{"compound": "CuIn3Sb2Te2", "space_group": "P-4m2", "method": "r2SCAN meta-GGA", "total magnetic moment per atom [Bohr magnetons per atom]": 0.00}
{"compound": "La3AlO6", "space_group": "Cmc21", "method": "HSE06 hybrid DFT", "largest principal value of the lattice thermal conductivity tensor at room temperature (HSE06, phonon BTE) [W/(m K)]": 3.70}
{"compound": "LaMo5O8", "space_group": "P21/c", "method": "GGA-PBEsol", "volume per atom [A^3/atom]": 11.3}
{"compound": "VS3", "space_group": "P21/m", "method": "r2SCAN+rVV10", "K_0 [GPa]": 43}
{"compound": "gadolinium gallium garnet (Gd3Ga5O12)", "method": "HSE06 hybrid DFT", "calculated direct band gap [eV]": 5.17, "experimental value": "band gap = 5.7 eV (garnet, 298 K)"}
{"compound": "YBi3S6", "space_group": "P21/m", "method": "perturbation theory (r2SCAN)", "optical dielectric constant (AMSET input)": 9.6}
{"compound": "Sr7In3N2", "space_group": "Cmmm", "method": "GGA-PBEsol", "ρ [g cm⁻³]": 4.70, "formation energy ΔE_cp relative to the most competing phases [meV/atom]": 22, "DOS(E_F) [per eV per atom]": 0.84}
{"compound": "V6C2N", "space_group": "P-31m", "method": "r2SCAN meta-GGA", "total magnetic moment per atom [Bohr magnetons per atom]": 0.00}
{"compound": "In4SnTe7", "space_group": "Pc", "method": "r2SCAN+rVV10", "ρ [g cm⁻³]": 5.31, "formation energy ΔE_cp relative to the most competing phases [meV/atom]": 25, "energy of cohesion [eV/atom]": 3.00}
{"compound": "Cs4O (310)", "space_group": "I41/amd", "method": "r2SCAN+rVV10", "remark": "perhaps lowered by a distortion", "surface formation energy [J/m^2]": 0.07}
{"compound": "ottemannite Sn2S3", "space_group": "Pnma", "method": "r2SCAN+rVV10", "elastic shear modulus [GPa]": 19, "elastic modulus (E) [GPa]": 48}
{"compound": "Cs3SCl (111)", "space_group": "Pnma", "method": "r2SCAN meta-GGA", "remark": "perhaps lowered by a distortion", "surface formation energy [J/m^2]": 0.15}
{"compound": "Tc2Al (107)", "space_group": "I4/mmm", "method": "GGA-PBEsol", "surface formation energy [J/m^2]": 3.07}
{"compound": "WC-type VN", "method": "r2SCAN, Reuss's bound at 300 K", "B_R (300 K, r2SCAN) [GPa]": 341.5, "experimental value": "VN (Fm-3m): bulk modulus = 267.7 GPa (film, from elastic constants measured by line-focus acoustic microscopy)"}
{"compound": "Sr2AsBr (0001)", "space_group": "R-3m", "method": "r2SCAN+rVV10", "E_vac − E_VBM [eV]": 4.33}
{"compound": "YSc3O6", "space_group": "Ia-3", "method": "HSE06 hybrid DFT", "total magnetic moment per atom [Bohr magnetons per atom]": 0.00}
{"compound": "Ca2Ge", "space_group": "Pnma", "method": "r2SCAN+rVV10", "total magnetic moment per atom [Bohr magnetons per atom]": 0.00}
{"compound": "Li2Ni3F8", "space_group": "C2/m", "method": "Boltzmann equation in r2SCAN", "proportion of κ_L due to wave-like phonon tunnelling at room temperature (Boltzmann equation, r2SCAN) [%]": 4.01, "mean phonon Γ/ω (r2SCAN, 300 K) [%]": 1.5}
{"compound": "Nb3NiSi3", "space_group": "C2/m", "method": "r2SCAN meta-GGA", "total magnetic moment per atom [Bohr magnetons per atom]": 0.00}
{"compound": "KN5", "space_group": "Pnma", "method": "r2SCAN meta-GGA", "calculated E_g [eV]": 6.05}
{"compound": "chalcopyrite ZnGeSb2", "method": "r2SCAN meta-GGA", "total magnetic moment per atom [Bohr magnetons per atom]": 0.00}
{"compound": "BaMg2O3", "space_group": "Cmc21", "method": "HSE06 hybrid DFT", "volume per atom [A^3/atom]": 15.1}
{"compound": "Nd2RuAl3 (11-20)", "space_group": "P63/mmc", "method": "r2SCAN+rVV10", "work function [eV]": 3.52}
{"compound": "ScC", "space_group": "I4/mmm", "method": "r2SCAN meta-GGA", "K_0 [GPa]": 118}